With strained cells' stresses (r2SCAN), we obtain for Li<sub>2</sub>CdO<sub>2</sub> (P-3m1) a longitudinal elastic stiffness given to AMSET of 185 GPa. With r2SCAN, we obtain for Ca<sub>2</sub>Au<sub>6</sub>Si<sub>3</sub> (11-26) (R-3c) a work function Φ of 4.16 eV. Calculations on Li4Ca3Si2N6 (C2/m) with r2SCAN yield a calculated bandgap of 2.77 eV. Calculations on CaCu<sub>2</sub>O<sub>4</sub> (I4<sub>1</sub>/a) with phonons at Γ and the response to a field (r2SCAN) yield a DC dielectric constant specified in the AMSET settings of 11.6 and an effective polar optical phonon energy of 47 meV. With r2SCAN, we obtain for Zr<sub>2</sub>V<sub>2</sub>C<sub>3</sub> (C2/m) a volume of 12.4 Å3/atom. Calculations on Hf<sub>2</sub>TaMn<sub>3</sub> (11-20) (P-3m1) (NM calculation) with PBEsol yield a surface energy σ of 2.77 J/m². With r2SCAN+rVV10, we obtain for SrPd<sub>6</sub>Sn<sub>4</sub> (11-22) (P-6m2) a work function Φ of 4.04 eV. With r2SCAN, we obtain for the (201) surface of AgSbS (Pnma) a surface energy σ of 0.31 J/m². Calculations on rhombohedral BiFeO3 (R3c) (gap: own, wavelength: 193, thickness: 500) with r2SCAN+U with independent particles and r2SCAN+U's gap yield a polarization-dependent absorption edge shift of 0.01 eV, an absorption coefficient at 193 nm of 119.12 per μm, a photovoltaic efficiency limit for an absorber thickness of 500 nm of 8.1 % and a high-frequency dielectric constant ε<sub>∞</sub> in the independent-particle approximation of 6.76. With r2SCAN, we obtain for CdBeTe<sub>2</sub> (102) (I-42d) a valence band maximum below the vacuum level of 5.55 eV. As measured, RuGe (P213) has a band gap of 0.15 eV (B20 cubic, ceramic, electrical resistivity). Calculations on FeSi-type RuGe with HSE06 yield a calculated direct gap E<sub>g</sub>^dir of 0.71 eV. With r2SCAN, we obtain for SmCdGa (P-62m) a volume of 22.9 Å3/atom. With Boltzmann equation in r2SCAN, we obtain for MgZn<sub>7</sub>O<sub>8</sub> (P3m1) a ratio of κ<sub>L</sub> in the most conductive direction to that in the least conductive at 300 K (Boltzmann transport, r²SCAN) of 1.18, a smallest eigenvalue of the κ<sub>L</sub> tensor at 300 K (r2SCAN-BTE) of 27.21 W/(m·K), an average phonon broadening relative to mode frequency at 300 K from the BTE with the r2SCAN functional of 0.90 % and an isotropic average of the lattice thermal conductivity at 300 K at the r2SCAN level of 28.8 W/(m·K). Experimentally, ZnSnAs2 (I-42d) has a density of 5.53 g/cm³ (chalcopyrite, pycnometric). Calculations on chalcopyrite ZnSnAs2 (I-42d) with r2SCAN+rVV10 yield a theoretical density of 5.55 g/cm³, an E<sub>hull</sub> (compound itself excluded from the hull) of -98 meV/atom and a cohesive energy per atom of 3.07 eV atom⁻¹. With r2SCAN, we obtain for Bi<sub>3</sub>O<sub>3</sub>Se (R-3) a formation enthalpy of -0.92 eV atom⁻¹. With r2SCAN, we obtain for HfTi2C3 (Immm) a formation enthalpy of -0.97 eV atom⁻¹. With r2SCAN, we obtain for NaBa3RuO6 (R-3c) a net magnetic moment μ of 0.00 μB per atom. Calculations on Sc8TiN6 (R-3) with phonons alone in r2SCAN, at 300 K yield an electron MFP at 300 K from r²SCAN of 7.4 nm. Calculations on Ba5Nb4O15 (P-3m1) with Boltzmann equation in r2SCAN yield a Wigner coherence term as a fraction of the total lattice thermal conductivity at 300 K (r2SCAN, Boltzmann transport) of 19.15 %, a ratio of κ<sub>L</sub> in the most conductive direction to that in the least conductive at 300 K (Boltzmann transport, r²SCAN) of 1.43, a smallest eigenvalue of the κ<sub>L</sub> tensor at 300 K (r2SCAN-BTE) of 2.03 W/(m·K), an average phonon broadening relative to mode frequency at 300 K from the BTE with the r2SCAN functional of 2.75 % and an isotropic average of the lattice thermal conductivity at 300 K at the r2SCAN level of 2.62 W/(m·K). Calculations on Sr<sub>5</sub>Cr<sub>5</sub>O<sub>14</sub> (01-12) (R-3m) with r2SCAN yield a work function Φ of 3.45 eV. With r2SCAN, we obtain for ScB<sub>3</sub>O<sub>6</sub> (Ibam) (temperature: 300) a lattice thermal conductivity along the most conductive direction at 300 K (BTE, r2SCAN) of 9.75 W/(m·K), an isotopically pure average lattice thermal conductivity at 300 K (r2SCAN, BTE) of 7.34 W/(m·K), a four-phonon scattering fraction for heat-carrying modes at 300 K from the Boltzmann transport equation with r2SCAN of 9.9 %, a mean free path above which phonons carry half of the heat at 300 K (Boltzmann transport, r²SCAN) of 15.4 nm, an a-axis lattice thermal conductivity at 300 K (r2SCAN, phonon BTE) of 6.14 W/(m·K) and a b-axis lattice thermal conductivity at 300 K from the Boltzmann transport equation with r2SCAN of 5.68 W/(m·K). With HSE06, with r2SCAN's spin-orbit correction, we obtain for TlTeI<sub>3</sub> (P2<sub>1</sub>/c) (wavelength: 355, thickness: 2000, diameter: 50, bias: 3, gap: HSE06, bands: semilocal) a calculated energy gap of the photodiode's absorbing layer of 1.67 eV. With HSE06, we obtain for La<sub>3</sub>In<sub>2</sub>Ga<sub>3</sub>O<sub>12</sub> (Ia-3d) a volume of 13.6 Å3/atom. With r2SCAN with independent particles and HSE06's gap, at long wavelengths, we obtain for BaGa<sub>2</sub>GeS<sub>6</sub> (P1) an independent-particle birefringence Δn in the long-wavelength limit of 0.050 and a static refractive index in the independent-particle approximation of 2.31.